compound  symmetry  case  functional  calculated band gap [eV]  experiment
Ge₅SSe₂Te₂  R3̄m  pressure: 1 GPa  DFT-HSE06  0.23  -
Y4AsSb2Se  Cmmm  -  HISS  0.00  -
pyrite-type PdSe₂  -  sheared by +1.8% between the [110] and [001] axes  DFT-PBEsol  0.00  unstrained PdSe2 (layered pentagonal, Pbca): band gap 0.5 eV (optical transmission and reflection)
W3S2Se4  P3m1  -  HSE06+D3(BJ)  1.12  -
SrNi2Ga2  I4/mmm  on the lattice of SrNi2Si2  DFT-HSE06  0.00  -
Zn3S2Se  R3m  -  DFT-r2SCAN  2.17  -
Pt5SSe4Te5  P3m1  +1% biaxial strain in the (0001) plane  rSCAN  0.00  -
As₂Bi₃Ca₃PS₃  Cm  -  ωB97X  5.31  -